First-principles data

cubic PdRuHf$_2$ (Fm$\bar{3}$m) was studied in DFT-HSE06, where its volume per atom equals 17.6 A^3/atom.

cubic AlTiIrTa (F$\bar{4}$3m) was studied in HISS (remark: not the ground state), where its bulk modulus K equals 215 GPa.

Within SevenNet-0 (machine-learned potential), TaWTi (Amm2) is found to have a volume per atom of 16.9 A^3/atom.

chalcopyrite SnCdAs$_2$ (I$\bar{4}$2d) (-0.8% biaxial strain parallel to (110)) was studied in DFT-PBEsol, where its lattice parameter a equals 6.099 Å, its c-axis lattice parameter equals 11.91 Å, its theoretical density equals 5.715 g/cc, its mean nearest-neighbor separation equals 2.615 Å, its minimum distance from As to its nearest neighbors equals 2.613 Å and its maximum first-shell bond length around arsenic equals 2.628 Å. As measured, unstrained SnCdAs2 (chalcopyrite, I-42d) has a = 6.094, c = 11.918 Å (x-ray diffraction) and a density of 5.72 g/cm³.

Na2Pd3O4 (Immm) was studied in optPBE-vdW, where its volume per atom equals 12.7 A^3/atom.

Within DFT-PBEsol, tetragonal YSi$_2$TaS$_8$ (I$\bar{4}$m2) is found to have a θ$_D$^el of 374.0 K.

HfZrMoAu (F-43m) was studied in DFT-r2SCAN, where its formation enthalpy equals -0.28 eV atom⁻¹.

orthorhombic Al$_2$PSb (Pmn2$_1$) was studied in DFT-PBEsol, where its lowest optical phonon frequency at Γ (imaginary shown as negative) equals 36.13 1/cm, its lattice thermal conductivity at 300 K, averaged over x, y and z equals 24.28 W/m·K and its average lattice thermal conductivity of the isotopically pure crystal at 300 K equals 24.62 W/m·K.

orthorhombic AlAg$_3$ (Cmmm) was studied in DFT-PBEsol (remark: without LO-TO splitting), where its highest phonon wavenumber at q = 0 (without LO–TO splitting) equals 219 1/cm.

tetragonal Au$_2$YSi$_2$ (I4/mmm) (strained +4.5% in shear between [110] and [001]) was studied in DFT-r2SCAN, where its mean density of states in a window of roughly ±0.2 eV centred on E$_F$ equals 0.224 states/eV per atom, its energy difference ΔE with respect to the unstrained lattice equals 7.521 meV/atom and its τ equals 2.940 GPa.

Within DFT-HSE06, rhombohedral AuCsF$_6$ (R$\bar{3}$m) (-0.5% biaxial strain parallel to (0001)) (remark: without LO-TO splitting) is found to have a highest phonon wavenumber at q = 0 (without LO–TO splitting) of 642 1/cm. As measured, unstrained AuCsF6 (R-3) has a highest zone-centre phonon of 640 cm⁻¹ (powder, infrared absorption).

hexagonal Ag$_6$Mg$_4$SrBa (P6/mmm) (+1.5% biaxial strain parallel to (10$\bar{1}$0)) was studied in DFT-HSE06, where its computed band-gap energy equals 0.00 eV.

Within r2SCAN+D3(BJ)-ATM, Ruddlesden–Popper Ti$_2$Sr$_3$O$_7$ (-0.8% biaxial strain parallel to (001)) is found to have a lowest optical phonon frequency at Γ (imaginary shown as negative) of 94.18 1/cm, an average ε$_∞$ of 4.916, a static refractive index n(0) averaged over directions of 2.217 and a birefringence (n$_e$ − n$_o$) of -0.053. Measurements on unstrained Ti2Sr3O7 (I4/mmm) find an electronic permittivity of 4.7 (powder, infrared reflectivity fit).

Within DFT-PBEsol, trigonal Pb$_2$GeSn (P3m1) (-2.4% biaxial strain in (0001), no Poisson relaxation) is found to have a lowest optical phonon frequency at Γ (imaginary shown as negative) of 15.55 1/cm.

Within DFT-r2SCAN, rhombohedral Ta$_3$NbTi$_2$N$_6$ (R3) is found to have a formation enthalpy of -1.26 eV atom⁻¹.

orthorhombic TiAgScS$_4$ (Imma) was studied in PET-OMAD-S (machine-learned potential), where its bulk modulus K equals 81 GPa.

Within DFT-HSE06, tetragonal SnAg$_2$BeS$_4$ (I$\bar{4}$2m) is found to have a computed lowest direct band-gap energy E$_{dir}$ of 1.513 eV.

Within PET-MAD-S 1.6 (machine-learned potential), AlB2 (P6/mmm) is found to have a volume per atom of 8.4 A^3/atom.

Ti2Pt2Ni2InAl (P-4m2) (at 3 GPa) was studied in DFT-PBEsol, where its volume per atom equals 14.2 A^3/atom.

Within DFT-PBEsol, cubic PdNa$_2$H$_6$ (Fm$\bar{3}$m) (under uniaxial strain of +2% in the [001] direction) is found to have a static relative permittivity of 7.7.

trigonal Ti$_4$Se$_5$Te$_3$ (P3m1) was studied in rVV10, where its mean density of states in a window of roughly ±0.4 eV centred on E$_F$ equals 0.692 states/eV per atom.

orthorhombic GaAl$_2$Mn$_6$Si$_3$ (Immm) was studied in optB88-vdW, where its net magnetic moment μ equals 0.96 μ_B/atom.

Within DFT-HSE06, rhombohedral Al$_4$CdAs$_4$S (R3m) (-0.75% biaxial strain parallel to (0001)) is found to have a computed band-gap energy of 2.26 eV.

tetragonal TiSi$_3$C$_4$ (P$\bar{4}$m2) was studied in PET-MAD-S 1.6 (machine-learned potential), where its elastic modulus C$_{44}$ equals 115.6 GPa, its isotropic Poisson ratio (VRH) equals 0.260, its longitudinal sound velocity v$_l$ (polycrystalline) equals 10.19 km s⁻¹, its polycrystalline shear wave velocity equals 5.800 km s⁻¹ and its θ$_D$^el equals 862.7 K.

Within DFT-r2SCAN, tetragonal ScRbO$_2$ (I$\bar{4}$2d) is found to have an orientationally averaged effective hole mass (harmonic average) of 2.025 m_0.

hexagonal Ga$_3$ZnSr$_3$Si$_2$ (P$\bar{6}$2m) was studied in MACE-MPA-0 (machine-learned potential), where its volume per atom equals 23.2 A^3/atom.

tetragonal In$_2$Rh$_3$Nb (P4/mmm) was studied in SevenNet-0 (machine-learned potential) (remark: doubtful: it relaxed to a cell whose proportions differ from the given one's by over 8%), where its bulk modulus K equals 152 GPa.

tetragonal RuMnTiHf (P4mm) was studied in r2SCAN+rVV10, where its volume per atom equals 15.0 A^3/atom.

Within DFT-r2SCAN, VHf2NbC4 (Cmmm) (on the lattice of VTa2NbC4) is found to have a mean density of states in a window of roughly ±0.2 eV centred on E$_F$ of 0.361 states/eV per atom.

Within MGGAC, rhombohedral InRb$_2$KCl$_6$ (R$\bar{3}$) is found to have a computed lowest direct band-gap energy E$_{dir}$ of 5.161 eV.

trigonal Pd$_2$LaEuSb$_2$ (P$\bar{3}$m1) was studied in DFT-HSE06, where its mean density of states in a window of roughly ±0.2 eV centred on E$_F$ equals 0.273 states/eV per atom, its spin polarization near the Fermi level equals 9.09 %, its polycrystalline shear modulus in the Voigt-Reuss-Hill approximation equals 29.50 GPa, its Young's modulus (Voigt–Reuss–Hill average) equals 77.48 GPa, its elastic modulus C$_{11}$ equals 138.2 GPa and its elastic modulus C$_{12}$ equals 89.40 GPa.

Within DFT-HSE06, tetragonal Be$_3$Fe (P4/mmm) (remark: not the ground state; doubtful: it relaxed to a cell whose proportions differ from the given one's by over 8%) is found to have a volume per atom of 8.8 A^3/atom.